DFT results

Y<sub>3</sub>Ga<sub>5</sub>O<sub>12</sub> garnet
functional: hybrid DFT (HSE06)
volume: 11.6 Å³ per atom
expt.: volume 11.55 Å³/atom (diffraction)

Zn3InAlSe6 in R3
functional: r²SCAN+rVV10
shear modulus: 24 GPa
Young's modulus: 62 GPa

Mg<sub>3</sub>Ga<sub>4</sub>O<sub>9</sub> in P-1
functional: hybrid DFT (HSE06)
theoretical least direct gap: 4.13 eV
density: 4.17 g/cm³
energy above competing phases: 125 meV/atom

Sr<sub>3</sub>Si<sub>2</sub>As<sub>4</sub> in C2/c
functional: DFT (r2SCAN)
lattice thermal conductivity along a at 300 K by the Boltzmann equation in r2SCAN: 3.21 W/(m K)
lattice thermal conductivity along b at 300 K by the Boltzmann equation in r2SCAN: 2.66 W/(m K)
lattice thermal conductivity along c at 300 K by the Boltzmann equation in r2SCAN: 3.12 W/(m K)
free path beyond which half of the heat is carried at 300 K by the Boltzmann equation in r2SCAN: 33.2 nm
mean lattice thermal conductivity with one isotope of each element at 300 K by the Boltzmann equation in r2SCAN: 3.17 W/(m K)
share of the heat-carrying phonons' scattering that is by four-phonon collisions at 300 K by the Boltzmann equation in r2SCAN: 8.4 %

Ce<sub>4</sub>Ge<sub>5</sub>Si<sub>2</sub> in Cm
functional: DFT (r2SCAN)
formation energy: -0.73 eV per atom

(10-12)-oriented LaPd<sub>2</sub>In surface in P6<sub>3</sub>/mmc
functional: DFT (r2SCAN)
work function: 3.50 eV

Ga<sub>4</sub>Se<sub>3</sub>S<sub>2</sub> in C2/m
functional: DFT (r2SCAN)
spread of the superconducting gap over the Fermi surface in r2SCAN, with any correction for spin-orbit coupling: 37 %
London penetration depth without defects in r2SCAN, with any correction for spin-orbit coupling: 63 nm
coherence length without defects in r2SCAN, with any correction for spin-orbit coupling: 367 nm
product of λ and the phonons' mean square energy in r2SCAN, with any correction for spin-orbit coupling: 146 meV²
logarithmic mean energy of the phonons that couple in r2SCAN, with any correction for spin-orbit coupling: 11.4 meV

Ruddlesden–Popper Sr<sub>3</sub>Ti<sub>2</sub>O<sub>7</sub>
functional: DFT-PBEsol
bulk modulus: 153 GPa

Suzuki-type Na<sub>6</sub>CdCl<sub>8</sub>
functional: hybrid DFT (HSE06)
theoretical band gap: 5.58 eV

InAl4As5 in Imm2
functional: r²SCAN+rVV10
bulk modulus: 74 GPa

CoScTe in F-43m
functional: DFT-PBEsol
formation energy: -0.86 eV per atom

Ba2BiNbO6 in R-3
functional: HSE06+D3
magnetic moment: 0.00 μB per atom